First-principles data

compound & symmetry & case & functional & remark & result & measured \\
\hline
Ca2AsPS6 & R3 & - & DD-PBE0 & - & theoretical smallest direct gap 3.610 eV & - \\
Li2BaGeO4 & I-42m & - & HSE06 hybrid DFT & - & theoretical smallest direct gap 5.694 eV & - \\
S & P3221 & -0.75% uniaxial strain along [0001] & HSE06+D3 & - & theoretical smallest direct gap 3.696 eV; energy relative to the unstrained cell 0.616 meV/atom; uniaxial stress, positive in tension -0.965 GPa & - \\
SnZnCu$_{2}$O$_{4}$ & C2/m, #12 & - & HSE06 hybrid DFT & - & theoretical smallest direct gap 2.049 eV & - \\
SnMgBaSe$_{4}$ & P4/nbm, #125 & - & HSE06 hybrid DFT & - & theoretical smallest direct gap 2.686 eV & - \\
cinnabar-type CdTe & - & +1% uniaxial strain along [1-100] & DFT-LDA & doubtful: the gap is so narrow that the bands may be crossed or inverted & theoretical smallest direct gap 0.085 eV & unstrained CdTe (F-43m): band gap 1.44 eV (298 K) \\
wurtzite InP & P63mc & -0.75% uniaxial strain along [1-100] & HSE06 hybrid DFT & - & theoretical smallest direct gap 1.454 eV; energy relative to the unstrained cell 0.481 meV/atom; uniaxial stress, positive in tension -0.729 GPa & InP (P63mc): band gap 1.42 eV (nanostructure, 300 K, photoluminescence) \\
SrHOI & P6$_{3}$mc, #186 & at 1.5 GPa & B3LYP+SOC & - & theoretical smallest direct gap 4.793 eV & - \\
AgHg2GaSe4 & I-42m & - & HSE06 hybrid DFT & - & theoretical smallest direct gap 0.561 eV; hole mass (harmonic mean over directions) 0.173 m_e & - \\
B$_{5}$PAsSb$_{3}$ & R3m, #160 & +1.5% biaxial strain in the (10-10) plane & PBEsol+D3(BJ) & - & theoretical smallest direct gap 0.988 eV & - \\
beta-ZrBaF$_{6}$ & - & - & optB86b-vdW & - & theoretical smallest direct gap 6.694 eV & - \\
CuSi$_{2}$P$_{3}$ & Imm2, #44 & - & HSE06 hybrid DFT & - & theoretical smallest direct gap 0.314 eV & - \\
GaInSb$_{2}$ & P$\bar{4}$m2, #115 & - & HSE06 hybrid DFT & - & theoretical smallest direct gap 0.354 eV & Ga0.5In0.5Sb (alloy, F-43m): band gap 0.34 eV \\
LuH$_{2}$Se$_{2}$Cl & P2$_{1}$/m, #11 & - & ωB97X & - & theoretical smallest direct gap 7.389 eV & - \\
CsGeSe3 & P-1 & on the lattice of CsSnSe3 & rSCAN & - & theoretical smallest direct gap 1.412 eV & - \\
α-GeTe & R3m, #160 & - & DFT-LDA & - & theoretical smallest direct gap 0.751 eV & - \\
K2PdSe2 & Immm & - & evGW0@r²SCAN & - & theoretical smallest direct gap 2.991 eV & - \\
ZnPbSe$_{2}$ & P6$_{3}$mc, #186 & - & r2SCAN meta-GGA & - & theoretical smallest direct gap 1.646 eV & - \\
Al$_{2}$In$_{2}$PAs$_{3}$ & P$\bar{4}$m2, #115 & on the lattice of In2Al2PSb3 & GW (G0W0@r²SCAN) & - & theoretical smallest direct gap 0.434 eV & - \\
AuLaSrSTe$_{2}$ & Cmcm, #63 & -1.6% biaxial strain in the (001) plane & r²SCAN+rVV10 & - & theoretical smallest direct gap 1.088 eV & - \\
Lu$_{2}$YF$_{3}$Br$_{6}$ & C2/m, #12 & +1% uniaxial strain along [001], other dimensions held & r²SCAN+SOC & - & theoretical smallest direct gap 4.313 eV & - \\
wurtzite ZnTe & - & +3% biaxial strain in the (11-20) plane, other dimensions held & DD-RSH-CAM & - & theoretical smallest direct gap 2.057 eV & ZnTe (P63mc): band gap 2.3 eV (nanostructure, micro-photoluminescence of single nanowires at room temperature) \\
CdPbTe2 & R3m & - & evGW0@r²SCAN & - & theoretical smallest direct gap 1.612 eV & - \\
2H-GaS & - & started as P63/mmc & TASK & - & theoretical smallest direct gap 3.105 eV & smallest direct gap 2.79 eV (powder, diffuse reflectance) \\
VScO$_{4}$ & P2/c, #13 & -2.4% uniaxial strain along [010] & HSE06 hybrid DFT & - & theoretical smallest direct gap 3.574 eV & unstrained VScO4 (I41/amd): optical gap 3.49 eV (77 K, lowest band of the luminescence excitation spectrum) \\
CdSr$_{2}$O$_{3}$ & P$\bar{3}$m1, #164 & on the lattice of Ca2CdO3 & DFT (PBEsol) & - & theoretical smallest direct gap 3.257 eV & - \\
MgZn4Se2Te3 & I-4m2 & - & HISS & - & theoretical smallest direct gap 2.506 eV & - \\
Al$_{2}$BP$_{2}$As & I$\bar{4}$m2, #119 & +1% uniaxial strain along [100] & M08-SO & - & theoretical smallest direct gap 3.808 eV & - \\
Ga$_{3}$In$_{2}$As$_{5}$ & I$\bar{4}$m2, #119 & - & r²SCANh & - & theoretical smallest direct gap 0.929 eV & Ga0.6In0.4As (alloy, F-43m): band gap 0.9 eV (polycrystal, direct, n-type, extrapolated to 0 K, optical absorption) \\
Sr2AuAs & R-3m & - & sX-LDA & - & theoretical smallest direct gap 0.698 eV & - \\
Sr2MgS3 & P-3m1 & on the lattice of Ca2MgS3 & DFT (PBEsol) & - & theoretical smallest direct gap 2.775 eV & - \\
SnMgSe$_{2}$ & P$\bar{3}$m1, #164 & - & WC & - & theoretical smallest direct gap 0.333 eV & - \\